{"formula": "ScGe2", "sg": "Cmcm", "xc": "isotropic Eliashberg theory in r2SCAN", "isotropic Eliashberg T_c (r2SCAN) [K]": 1.2, "lab value": "superconducting temperature 1.3 K"}
{"formula": "CaIn2Bi2", "sg": "P63/mmc", "xc": "r2SCAN+rVV10", "magnetic moment per atom [μB per atom]": 0.00}